Na5In2Te6 (Cmc21): calculated and measured properties

### Volume
| source | value | notes |
|---|---|---|
| r2SCAN+rVV10 | 30.9 Å³/atom | calculated |
| experiment | 31.40 Å³/atom | diffraction |